Calculated properties

Calculations on Ni5Ir10Au3 (P4/mmm) with r2SCAN yield a density of 18.80 g/cm³, an energy above competing phases of 54 meV/atom, a cohesive energy of 5.78 eV/atom and a states at Fermi level of 0.86 per eV per atom. With r2SCAN, we obtain for orthorhombic CuTe a density of 6.57 g/cm³, an energy above competing phases of 11 meV/atom, a cohesive energy of 3.16 eV/atom and a states at Fermi level of 0.35 per eV per atom. Experiment gives it a density of 7.1 g/cm³ (vulcanite, calculated from X-ray cell) and a cohesive energy of 578 kJ/mol (heats of formation). With HSE06, we obtain for Ba2CaWO6 (Fm-3m) a computed least direct gap of 4.37 eV, a density of 6.67 g/cm³ and an energy above competing phases of -62 meV/atom. In experiments on Ba2CaWO6 (I4/m), the band gap is 3.6 eV (powder, diffuse reflectance). With PBEsol, we obtain for a (11-20) slab of AlBe₃CuO₅ (R3m) an ionization energy of 4.70 eV. With r2SCAN, we obtain for TaScC (Imma) a bulk modulus of 142 GPa. With r2SCAN, we obtain for TaTlF₈ (P-1) a net magnetic moment of 0.00 μB/atom. Calculations on AgNdCl₄ (I4₁/a) with HSE06 (remark: 4f levels left out) yield a computed least direct gap of 4.84 eV. Calculations on Li2Mg3SnP4 (I-42m) with r2SCAN yield a formation energy of -0.63 eV/atom. With r2SCAN, we obtain for Al₄Pd₂Li (R-3m) a bulk modulus of 117 GPa. Calculations on BeCu₂GeS₄ (I-4) with HSE06 with spin-orbit coupling where it matters, averaged at 300 K, over all directions yield a mean hole mass in HSE06 of 0.79 mₑ. With r2SCAN, we obtain for Mn₄MgN₅ (I4/m) a formation energy of -0.68 eV/atom. Calculations on CdZnGe2N4 (I-4) with r2SCAN yield an electronic permittivity by r2SCAN of 6.01.